First-principles data

DD-r²SCANH with spin-orbit coupling gives Ag2HfTe3 (C2/m) a theoretical energy gap of 1.06 eV.
GW (G0W0 from r²SCAN) predicts that ScAl2CON (R-3m) has a theoretical energy gap of 1.43 eV.
DD-r²SCANH with spin-orbit coupling gives cubic LaAlO3 (Pm-3m) a theoretical energy gap of 5.76 eV. Measurements on LaAlO3 (amorphous) find a band gap of 5.6 eV.
HSE predicts that CsCu3TiSe4 (P2) has a theoretical energy gap of 1.89 eV.
HSE gives hexagonal InGaO3 a theoretical energy gap of 3.34 eV. Experiment gives InGaO3 (β-Ga2O3 type, C2/m) a band gap of 3.3 eV (approximate).
r²SCAN+rVV10 predicts that beta-cadmium diphosphide (#96) has a theoretical energy gap of 1.61 eV. When it is measured, the band gap is 2.02 eV (single crystal, 293 K).
HSE06+D3 gives CdIn2SiAs4 (#121) a theoretical energy gap of 1.18 eV.
G0W0 with spin-orbit coupling gives La3CI5 (#2) a theoretical energy gap of 0.72 eV.
HSE predicts that strontium azide (Sr(N3)2) (#70) has a theoretical energy gap of 5.00 eV.
r²SCAN gives Ti3Se4 (#12) a theoretical energy gap of 0.00 eV. Experimentally, it has a band gap of 0 eV (metallic, no gap).
HSE gives SrCe(PO4)2 (#12) a theoretical energy gap of 3.09 eV.
HSE gives Ac5Pt2O12 (C2/m) a theoretical energy gap of 0.45 eV.
HSE gives Zn2MoO4(SeO3) (#4) a theoretical energy gap of 5.38 eV.
r²SCAN predicts that monoclinic palladium diselenide has a theoretical energy gap of 0.14 eV. In experiments on PdSe2 (Pbca), the band gap is 0.4 eV (thermal gap).
r²SCAN predicts that Sr2RhHfO6 (#14) has a theoretical energy gap of 0.00 eV.
HSE predicts that LiSr4CuO4(CO3)2 (#38) has a theoretical energy gap of 2.73 eV.
HSE06+D3 gives antimony selenobromide (SbSeBr) (#62) a theoretical energy gap of 1.81 eV. Measurements on SbSeBr (Pnma) find a band gap of 1.84 eV (SbSI type).
HSE gives Li4VO4F (P21) a theoretical energy gap of 5.87 eV.
HSE gives La2GeCl2 (#166) a theoretical energy gap of 0.70 eV.
an optimally tuned hybrid with spin-orbit coupling predicts that Ag2MgGeO4 (#82) has a theoretical energy gap of 3.46 eV.
DD-r²SCANH gives MgAl6O10 (#8) a theoretical energy gap of 7.60 eV.
HSE06+D3 gives lanthanum gallium garnet (La3Ga5O12) (#230) a theoretical energy gap of 4.92 eV.
HSE predicts that Sn3Te4 (Pm-3m) has a theoretical energy gap of 0.00 eV.
HSE06+D3 predicts that 4H-cadmium bromide has a theoretical energy gap of 4.08 eV. In the lab, CdBr2 (R-3m) shows a band gap of 4.47 eV.